r2SCAN+U gives the (121) surface plane of LiScGeO4 in Pnma, No. 62 a specific surface energy of 1.17 J/m^2.
Eliashberg theory (on r2SCAN's linear response, with PBEsol's spin-orbit correction) gives SrAuIn3 in I4mm, No. 107 a Sommerfeld coefficient γ (r2SCAN, SOC-corrected where applicable) of 6.48 mJ/(mol K²), an anisotropic Eliashberg Tc with the r2SCAN functional (incl. SOC correction, if any) of 0.3 K, an EPC constant λ of 0.44, an isotropic Eliashberg Tc (r2SCAN, SOC-corrected where applicable) of 0.3 K, a London magnetic penetration depth of the defect-free crystal (r2SCAN plus any SOC correction) of 44 nm and a r2SCAN superconducting coherence length in the clean limit, including any spin-orbit correction of 2841 nm.
r2SCAN gives the (10-10) surface of CuSb in P63/mmc a specific surface energy of 0.44 J/m^2.
r2SCAN predicts that CoPdSn4 in P4/mmm, No. 123 has a formation enthalpy of -0.14 eV atom⁻¹.
r2SCAN+rVV10 gives Li3VSe4 in P-43m, No. 215 a shear modulus of elasticity of 5 GPa and a Young's modulus of elasticity of 12 GPa.
r2SCAN predicts that the (0001) surface plane of Y2MgZn3 in P-3m1, No. 164 has a specific surface energy of 1.19 J/m^2.
r2SCAN+rVV10 gives Mg2Cd3TeS4 in Cm, No. 8 a shear modulus of elasticity of 17 GPa and a Young's modulus of elasticity of 46 GPa.
Boltzmann equation in r2SCAN, with Sr's mass set to 40.1 predicts that SrSc2O4 (strontium scandate) in Pnma, No. 62 (temperature: 300, grain: 20, mass of: Sr, mass: 40.1) has a wave-like tunneling fraction of the lattice thermal conductivity at 300 K from the Boltzmann transport equation in r2SCAN with the mass of one element altered of 8.17 %, a four-phonon contribution to the total scattering rate of heat-carrying phonons at 300 K with one element's mass modified (BTE, r2SCAN) of 4.4 %, a Λ50 at 300 K (phonon BTE, r2SCAN, mass of one element changed) of 25.6 nm, a lattice thermal conductivity along the a axis at 300 K from the Boltzmann transport equation in r2SCAN with the atomic mass of one element changed of 6.63 W m-1 K-1, a κL along b at 300 K (r2SCAN, phonon BTE, modified mass for one element) of 12.93 W m-1 K-1 and a κph ∥ c (300 K, phonon BTE, DFT-r2SCAN, modified mass for one element) of 6.28 W m-1 K-1.
r2SCAN predicts that Mo6Co7 in R-3m has a shear modulus of elasticity of 84 GPa and a Young's modulus of elasticity of 226 GPa.
r2SCAN predicts that MnB (manganese monoboride) in Cmcm, No. 63 has a magnetic moment of 1.04 μ_B/atom. As measured, it has a saturation moment per atom of 0.77 μB (10 K, vibrating-sample magnetometry).
r2SCAN predicts that YNiAg in Cmcm, No. 63 has a mass per unit volume of 7.43 g/cm^3, a decomposition energy (negative if stable) of 1 meV atom⁻¹, a cohesive energy of 4.22 eV atom⁻¹ and a total DOS at the Fermi energy of 0.67 per eV per atom.
r2SCAN+rVV10 gives the (201) surface plane of CaBe2Ge2-type GdIr2Si2 a vacuum work function of 4.15 eV.